Calculated properties

Calculations on Ga1 N3 Sc2 (#164) (-2.4% strain applied along the [11-20] axis) with PBE0 yield a calculated energy band gap of 2.5 eV.
Calculations on corundum V2O3 (#167) (-2.4% strain applied along the [0001] axis) with PBEsol yield a net spin moment of 0.4 μ_B/atom.
Calculations on L12 LaPd3 (#221) with PBEsol (remark: without LO-TO splitting) yield a highest optical phonon frequency at Γ of 160 cm⁻¹.
With PBE+U, we obtain for Na7 O6 V1 (#146) a volume per atom of 13 Å³ per atom.
With HSE06@PBE, we obtain for berlinite AlPO4 (P3121) (+2% biaxial strain in the (0001) plane) a calculated energy band gap of 7.3 eV. Experimentally, unstrained AlPO4 (phase not stated) has an optical gap of 8.1 eV.
With PBE, we obtain for Ba1 Ca1 O6 Ti2 (#99) (-2% (001) biaxial strain) an energy difference ΔE with respect to the unstrained lattice of 2.654 meV atom⁻¹ and a mean biaxial stress (tension positive) of -1.650 GPa.
Calculations on Bi-IV (-0.75% (100) biaxial strain) with PBEsol yield a volume per atom of 31 Å³ per atom. Experiment gives unstrained Bi (R-3m) a volume of 35.38 Å³/atom (diffraction).
With PET-OMat-S (machine-learned potential), we obtain for Al1 Ga1 Ti2 (#65) (-1.5% (100) biaxial strain) a volume per atom of 16 Å³ per atom.
Calculations on Al1 In1 O3 (#8) with PBEsol yield a mass per unit volume of 5.674 g/cm^3, a mean distance to the closest neighbouring atom of 1.898 Å, a cell length a of 12.04 Å, a unit-cell parameter b of 3.137 Å, a c-axis length of 5.915 Å and a β (conventional cell) of 96.01 deg.
Calculations on InOF (Fddd) with PET-OMat-S (machine-learned potential) yield a volume per atom of 13 Å³ per atom. When it is measured, the volume is 12.48 Å³/atom (diffraction).
Calculations on Al1 Ga1 N2 (#8) with PBEsol yield a cell length a of 11.55 Å, a unit-cell parameter b of 3.147 Å, a c-axis length of 7.456 Å, a mass per unit volume of 4.745 g/cm^3, a mean distance to the closest neighbouring atom of 1.908 Å and a β (conventional cell) of 105.0 deg.
With PBEsol, we obtain for C2 Ge2 Si3 Zr1 (#160) (P = 5 GPa) a cell length a of 3.029 Å, a c-axis length of 43.17 Å, a mass per unit volume of 5.005 g/cm^3, a mean distance to the closest neighbouring atom of 2.113 Å, a shortest bond length from Ge to its first coordination sphere of 2.447 Å and a distance from Ge to its farthest first-shell neighbor of 2.634 Å.
With PBE, we obtain for calcite (CaCO3) an electron band mass of 1.80 m_0.
With rigid-ion Morse (force field), we obtain for Ba3 O9 Sn1 Ti2 (#65) (remark: without LO-TO splitting) a highest optical phonon frequency at Γ of 696 cm⁻¹.
Calculations on Cd1 Ga1 In1 O4 (#160) (P = 7.5 GPa) with PBEsol yield an electron band mass of 0.17 m_0.
With PBE, we obtain for Hf2Nb3N5 (R-3m) (at 20 GPa) a near-Fermi-level density of states (DOS, window half-width ≈ 0.2 eV) of 0.373 states/eV per atom.